{"formula": "CsTlI2", "sg": "P-3m1", "case": "(10-10) slab, film 18.0 angstroms in thickness", "xc": "HSE06@PBE", "computed smallest direct gap [eV]": 3.657}
{"formula": "Al2GaPAs2", "sg": "Imm2", "case": "(100) slab, film 4.0 angstroms in thickness", "xc": "HSE06@PBE", "computed smallest direct gap [eV]": 2.714}
{"formula": "In2Ga2AlSb5", "sg": "R3m", "case": "(11-20) slab, film 4.5 angstroms in thickness", "xc": "r2SCAN", "computed smallest direct gap [eV]": 1.602}
{"formula": "LaAlO3 (lanthanum aluminium oxide)", "sg": "I4/mcm", "xc": "LDA", "computed smallest direct gap [eV]": 3.408, "experiment": "LaAlO3 (perovskite, R-3c): band gap = 5.6 eV"}
{"formula": "Sb4Se3Te3", "sg": "C2/m", "xc": "HSE06+D3(BJ)", "computed smallest direct gap [eV]": 0.244}
{"formula": "Pb2SeTe", "sg": "R-3m", "case": "(11-20) slab, film 4.4 angstroms in thickness", "xc": "r2SCAN", "computed smallest direct gap [eV]": 1.647, "experiment": "bulk PbSe0.5Te0.5 (alloy, Fm-3m): band gap = 0.3 eV (300 K, optical gap)"}
{"formula": "WSSe", "sg": "R3m", "case": "2D slab, layer count 2", "xc": "LDA", "computed smallest direct gap [eV]": 1.273, "experiment": "WSSe (alloy, P63/mmc): optical gap = 1.77 eV (1 layer, micro-photoluminescence peak)"}
{"formula": "Ga2TeSe", "sg": "P3m1", "case": "sheet, 3 layers", "xc": "HSE06@PBE", "computed smallest direct gap [eV]": 1.397, "experiment": "GaTe0.5Se0.5 (alloy, monoclinic, C2/m): band gap = 1.8 eV (nanostructure, photoluminescence)"}
{"formula": "TiSiN2O", "sg": "Cc", "xc": "HSEsol", "computed smallest direct gap [eV]": 3.736}
{"formula": "NaInSe2", "sg": "R-3m", "case": "(11-20) slab, film 4.0 angstroms in thickness", "xc": "HSE06@PBE", "computed smallest direct gap [eV]": 3.048}
{"formula": "gamma-diindium trisulfide", "case": "2D slab, layer count 3", "xc": "HSE06@PBE", "computed smallest direct gap [eV]": 1.624, "experiment": "bulk In2S3 (β, tetragonal, spinel type, I41/amd): smallest direct gap = 2.03 eV"}
{"formula": "zinc-blende CdSe", "sg": "F-43m", "case": "(110) surface, 10.7 Å film", "xc": "PBEsol", "computed smallest direct gap [eV]": 1.208, "experiment": "bulk CdSe (zincblende, F-43m): band gap = 1.7 eV (300 K)"}